DFT results

[MACE-MPA-0 (machine-learned potential)] Ca3ZnAl3Ge2 (P-62m), neutral Ca vacancy (V(Ca)), 27-atom cell, from the pure elements: defect formation enthalpy ΔHf = 2.21 eV
[DFT (r2SCAN)] lithium tetraiodogallate (I-4), neutral Ga vacancy (V(Ga)), 48-atom cell: mean outward displacement of first-shell atoms from the defect site = -0.322 Å, largest host-atom relaxation distance = 0.910 Å
[DFT (LDA)] Ni3Sb (Pm-3m), (111) surface, 8.5 Å film: theoretical band gap = 0.00 eV
[hybrid DFT (HSE06)] ilmenite-type zinc metasilicate (R-3), Te atom occupying a Si lattice site (Te(Si)), 1 in 8: theoretical max. energy gap near EF = 3.467 eV, theoretical energy gap between occupied and unoccupied states = 3.467 eV
[r²SCAN+D3(BJ)] NbMoSSe3 (Pmm2), P substituting for S, 1 in 4: density of electronic states g(E) within roughly 0.4 eV on either side of the Fermi level = 0.480 states/eV per atom
[DFT (r2SCAN)] Sn2Ge5 (P1), neutral Sn vacancy (V(Sn)) (site 1 of 4), 28-atom cell: density of electronic states g(E) within roughly 0.4 eV on either side of the Fermi level = 0.226 states/eV per atom
[hybrid DFT (HSE06)] cubic trihafnium tetranitride (I-43d), Mg atom occupying a Hf lattice site (Mg(Hf)), 1 in 24: theoretical max. energy gap near EF = 2.013 eV, theoretical energy gap between occupied and unoccupied states = 0.000 eV [lab value: undoped Hf3N4 (cubic Th3P4 type, I-43d): band gap 1.8 eV (nearly direct; spectroscopy combined with theory, soft X-ray spectroscopy)]
[OFR2] HfRuSi (Pnma), (100) surface, 15.9 Å film: workfunction = 4.67 eV
[optB88-vdW] Ti2NbC2N (I4mm), (100) surface, 9.2 Å film: workfunction = 3.84 eV
[hybrid DFT (HSE06)] BaPt2P (Fddd): density of electronic states g(E) within roughly 0.4 eV on either side of the Fermi level = 0.266 states/eV per atom
[DFT (r2SCAN)] Co2Pt5Ni5 (C2/m), neutral Co vacancy, 36-atom cell, from the pure elements: defect formation enthalpy ΔHf = 1.44 eV
[MGGAC] trirutile Ta2VO6, (100) surface, 7.1 Å film (remark: not the ground state): magnetic moment = 0.26 μB per atom
[DD-RSH-CAM] B-type scandium(III) oxide (C2/m): theoretical max. energy gap near EF = 6.651 eV, theoretical energy gap between occupied and unoccupied states = 6.651 eV [lab value: Sc2O3 (Ia-3): band gap 6.0 eV (approximate)]
[r²SCAN+rVV10] ZrSnS2Se2 (C2/m), atomically thin sheet, 2 layers: E_vac − E_CBM = 6.19 eV
[DFT (LDA)] Zn5SSe2Te2 (Cm), As atom occupying a Se lattice site (As(Se)) (site 1 of 2), 1 in 6 (remark: doubtful: it includes the strain energy of another functional's geometry): substitution energy = 1.67 eV
[r²SCAN+rVV10] Ru3CuNiAl5 (Pm): density of electronic states g(E) within roughly 0.4 eV on either side of the Fermi level = 0.262 states/eV per atom
[TASK] RbKNaSb (F-43m): theoretical band gap = 2.83 eV
[DFT (r2SCAN)] Hf5NbFe4 (P4/mmm): cell parameter a = 3.133 Å, c-axis lattice parameter = 16.50 Å, ρ = 12.39 g/cm3, nearest-neighbor distance averaged over all atoms = 2.737 Å, min. internuclear distance = 2.707 Å
[vdW-DF] HfAuAg (P4/mmm), (110) surface, 7.5 Å film: density of electronic states g(E) within roughly 0.2 eV on either side of the Fermi level = 0.677 states/eV per atom
[DFT (r2SCAN)] Cs2PbSbH (P21/m), (010) surface, 7.0 Å film: E_vac − E_CBM = 2.07 eV
[HISS] FeCo2NiSe6 (R3): density of electronic states g(E) within roughly 0.4 eV on either side of the Fermi level = 0.237 states/eV per atom
[MS-PBEl] Cd6HgSeTe6 (R3m), Sb atom occupying a Te lattice site (Sb(Te)) (site 4 of 6), 1 in 18 (remark: doubtful: it includes the strain energy of another functional's geometry): substitution energy = 1.07 eV
[DFT (r2SCAN)] NbW2Ge2Si4 (Fmm2): density of electronic states g(E) within roughly 0.4 eV on either side of the Fermi level = 0.218 states/eV per atom
[OFR2] Pt4SSe5Te2 (Pm), neutral Pt vacancy (next to 1 S, 3 Se and 2 Te), 24-atom cell, from the pure elements (remark: doubtful: it includes the strain energy of another functional's geometry): defect formation enthalpy ΔHf = 2.75 eV
[PBE0-1/3] Ga6PSb4As (C2): volume per atom = 26.0 Å3/atom
[hybrid DFT (HSE06)] BeZn2Te3, (100)-cut slab, about 8 Å thick ({110} on the underlying cubic axes), with O for the outermost Te: E_vac − E_CBM = 4.63 eV
[DFT (r2SCAN)] MgCe2Ni2 (P4/mbm), (100) surface, 11.2 Å film (remark: doubtful: the cell isn't fully relaxed): magnetic moment = 0.26 μB per atom
[MACE-MPA-0 (machine-learned potential)] HfTiCu2Ge4 (P4mm), neutral Cu-on-Ti antisite, 32-atom cell, from the pure elements: defect formation enthalpy ΔHf = 2.56 eV
[DFT (r2SCAN)] Hf3Rh2PdGaAl2 (Amm2): ΔHf = -0.87 eV per atom
[DFT (r2SCAN)] AgBiSTe (P4/nmm), (100) surface, 7.0 Å film: workfunction = 4.96 eV
[DFT-PBEsol] RbAlPH (P63mc), (11-20) surface, 7.9 Å film: VBM depth below vacuum = 3.67 eV
[BEEF-vdW] MnPt5P (P4/mmm): magnetic moment = 0.65 μB per atom [lab value: saturation moment per atom 0.6414 μB (layered tetragonal, single crystal, in a saturating field, 2 K, magnetisation)]